r²SCAN predicts that Mo<sub>3</sub>Ti [P2/m] has a calculated band gap of 0.00 eV.

r²SCAN predicts that L12 PbPd<sub>3</sub> has a calculated band gap of 0.00 eV.

B3LYP gives Zn<sub>2</sub>MgO<sub>3</sub> [I-4m2] (+4.5% uniaxial deformation along [001]) a calculated band gap of 3.51 eV. Measurements on Zn2MgO3 (alloy, P63mc) find a band gap of 3.99 eV (film, optical transmission).

revPBE gives AgAl [P4/nmm] a calculated band gap of 0.00 eV.